formula & space group & expt. & method & remark & Debye temperature from elastic wave velocities [K] \\
\hline
Nb$_2$VSiGe$_5$ & C2 & - & DFT-PBEsol & - & 526.1 \\
MgGa$_2$S$_2$Se$_2$ & P1 & - & DFT-HSE06 & - & 275.4 \\
YAgGa & C2/m & - & DFT-PBEsol & - & 298.2 \\
CaSn$_2$S$_3$ & P-3m1 & - & WC & - & 324.6 \\
HfSe$_2$ & Pca2$_1$ & - & DFT-PBEsol & - & 248.8 \\
LiI & P6$_3$/mmc & LiI (rocksalt, Fm-3m): Debye temperature 178 K (from elastic constants, low-temperature limit) & rev-vdW-DF2 & - & 194.5 \\
Zr$_3$Pt$_4$P$_4$ & I-42m & - & DFT-r2SCAN & - & 262.9 \\
TiMo$_5$ & Cmmm & - & DFT-PBEsol & - & 455.1 \\
TaCuAl & Imma & - & HISS & - & 463.2 \\
Ca$_3$LuNP$_2$ & Immm & - & DFT-r2SCAN & - & 431.0 \\
La$_4$RuZn$_3$ & Pmm2 & - & DFT-PBEsol & - & 120.2 \\
Al$_2$Cu & I4/mmm & Al2Cu (I4/mcm): Debye temperature 402 K (single crystal, from elastic constants, pulse-echo-overlap elastic constants at 4.2 K) & EAM (force field) & - & 540.8 \\
MgScAg$_2$ & P4/mmm & - & DFT-PBEsol & - & 276.0 \\
TaCoSi & F-43m & - & PET-OMat-S (machine-learned potential) & - & 421.1 \\
In$_3$S$_4$ & Cmmm & - & DFT (LDA) & - & 309.8 \\
CrAg4 & P-1 & - & PET-OMat-S (machine-learned potential) & - & 228.7 \\
Ga$_4$Al$_3$N$_2$As$_5$ & Imm2 & - & PET-OMAD-S (machine-learned potential) & - & 380.7 \\
ScInPbI$_6$ & P312 & - & DFT-PBEsol & - & 94.29 \\
Sc5Ir6Al & Immm & - & DFT-r2SCAN & - & 365.0 \\
CsNa2TaSe4 & I-42m & - & AM05 & - & 131.4 \\
CrRu$_5$Si$_4$ & P4/mmm & - & DFT-r2SCAN & not the ground state & 523.0 \\
Pd$_4$NiCuSn$_2$ & Pmmm & - & DFT-PBEsol & - & 319.3 \\
Ag7Ga & Fmmm & - & DFT-r2SCAN & - & 199.5 \\
NbRh & P4/mmm & - & DFT-PBEsol & - & 393.0 \\